Calculated properties

- InAlPSb (P-4m2): GGA-PBEsol formation enthalpy -0.17 eV per atom
- In2SeS (P-6m2): HSE06@PBE theoretical Eg (direct) 1.146 eV
- Mg₃P₂ (Pn-3m): LDA volume 21.4 Å3/atom [lab value: volume = 20.75 Å³/atom (diffraction)]
- GdScTe2 (R-3m), +1.6% uniaxial strain along [1-100]: GGA-PBE average electron speed at the Fermi level 3.013 10⁵ m/s, maximum local spin moment 6.838 Bohr magnetons
- LiZnPO₄ (I-4): GGA-PBE theoretical Eg (direct) 5.189 eV
- tetragonal BiFeO₃: r²SCAN maximum local spin moment 3.909 Bohr magnetons [lab value: BiFeO3 (R3c): ordered moment = 3.75 μB (for Fe)]
- Au: GGA-PBE single-crystal elastic constant C44 26.24 GPa, Poisson's ratio (Voigt–Reuss–Hill average) 0.437, longitudinal sound speed in the polycrystalline material 3.003 km s⁻¹, transverse acoustic velocity vT in polycrystalline form 1.004 km s⁻¹, θD^el 129.9 K [lab value: C44 = 42 GPa (fcc), Poisson's ratio = 0.42 (fcc, as drawn), longitudinal speed of sound = 3.24 km/s (approximate), transverse speed of sound = 1.2 km/s (approximate), Debye temperature = 165 K (fcc, 0 K, calorimetric)]
- A15 V₃Ga: SevenNet-0 (machine-learned potential) E − E(P63/mmc) -93.66 meV atom⁻¹
- TiV (I4₁/amd), cell parameters taken from TiNb: GGA-PBEsol (remark: doubtful) DOS near EF (about ±0.2 eV) 2.152 states/eV per atom, spin polarization around the Fermi energy -14.54 %, maximum local spin moment 0.604 Bohr magnetons
- NaSbTe₂ (R-3m), under uniaxial strain of +1.2% in the [0001] direction: GGA-PBEsol avg. transverse strain εT -0.299 %
- hcp La, -1.6% (0001) biaxial strain: PET-OMat-S (machine-learned potential) lowest q = 0 optical phonon frequency ν_opt (minus sign if imaginary) 19.55 1/cm
- Zr2N2S (P63/mmc): GGA-PBEsol volume 14.2 Å3/atom [lab value: volume = 14.47 Å³/atom (diffraction)]
- MoNbRu₂ (P4/mmm): LDA DOS near EF (about ±0.2 eV) 1.135 states/eV per atom, average electron speed at the Fermi level 5.143 10⁵ m/s
- wurtzite SiC: GGA-PBEsol volume 10.4 Å3/atom [lab value: volume = 10.34 Å³/atom (diffraction)]
- GeSi₂O₆ (C222), under uniaxial strain of -1% in the [001] direction: r²SCAN a-axis lattice constant 5.139 Å, lattice parameter b 9.071 Å, length of lattice vector c 5.601 Å, ρ 2.859 g/cm^3, ⟨dNN⟩ 1.622 Å, distance from germanium to the closest atom in its first coordination shell 1.726 Å
- Cd2GeSiO6 (R3): GGA-PBEsol lowest q = 0 optical phonon frequency ν_opt (minus sign if imaginary) 112.1 1/cm, relative permittivity εr (electronic contribution, averaged over directions) 4.453, mean long-wavelength refractive index 2.110, birefringence (ne − no) 0.055
- CeB₆ (Pm-3m): r²SCAN volume 10.0 Å3/atom [lab value: volume = 10.14 Å³/atom (298 K, diffraction)]
- tetragonal BaTiO₃: HSE06 theoretical band gap 3.28 eV [lab value: band gap = 3.1 eV (undoped, approximate)]
- Hf₂ZrNbO₈ (Amm2): GGA-PBEsol a-axis lattice constant 3.560 Å, lattice parameter b 7.124 Å, length of lattice vector c 10.21 Å, ρ 8.585 g/cm^3, ⟨dNN⟩ 2.057 Å
- WCoGe₂Si₂ (P4/mmm): MACE-MPA-0 (machine-learned potential) formation enthalpy -0.02 eV per atom
- LiGaIr₄O₈ (F-43m): r²SCAN (remark: doubtful: it includes the strain energy of another functional's geometry) formation enthalpy -0.96 eV per atom
- NdMn₂Si₂ (I4/mmm), under uniaxial strain of +2% in the [001] direction: GGA-PBEsol volume 15.8 Å3/atom [lab value: unstrained NdMn2Si2 (I4/mmm): volume = 16.98 Å³/atom (diffraction)]
- Ti7C3N4 (I4mm), +2% biaxial strain in the (001) plane: PET-OMat-S (machine-learned potential) energy difference ΔE with respect to the unstrained lattice 12.91 meV atom⁻¹, average in-plane stress (tensile positive) 10.02 GPa
- H₂FeSeO₅ (C2/c): GGA-PBE net magnetization 0.44 μ_B/atom
- Hf₃Ti₂Ga₃ (P6₃/mcm), -1.2% (0001) biaxial strain: revPBE theoretical band gap 0.00 eV
- rhombohedral CuScO₂: GGA-PBEsol lowest q = 0 optical phonon frequency ν_opt (minus sign if imaginary) 134.7 1/cm, relative permittivity εr (electronic contribution, averaged over directions) 6.066
- ordered Ga₀.₅Al₀.₅As (P-4m2), -1.5% (001) biaxial strain: GW (G₀W₀@PBE) theoretical band gap 1.70 eV
- Hf3N4 (I-43d): HSE06@PBE theoretical Eg (direct) 3.071 eV [lab value: Hf3N4 (cubic (c-Hf3N4), I-43d): band gap = 1.8 eV]
- HfSn₂SiO₈ (Cmm2), under uniaxial strain of -1.5% in the [010] direction: LDA CBM effective mass 0.32 mₑ
- LiCd (Fd-3m), cell parameters taken from LiAl: GGA-PBE ⟨dNN⟩ 2.757 Å, average Cd-site bond length (8 nearest neighbors) 2.757 Å
- NaFeAs (P4/nmm), under uniaxial strain of +2% in the [001] direction: revPBE (remark: doubtful) DOS near EF (about ±0.2 eV) 0.520 states/eV per atom
- Ca₃PSb (Pmm2): HSE06@PBE theoretical band gap 0.99 eV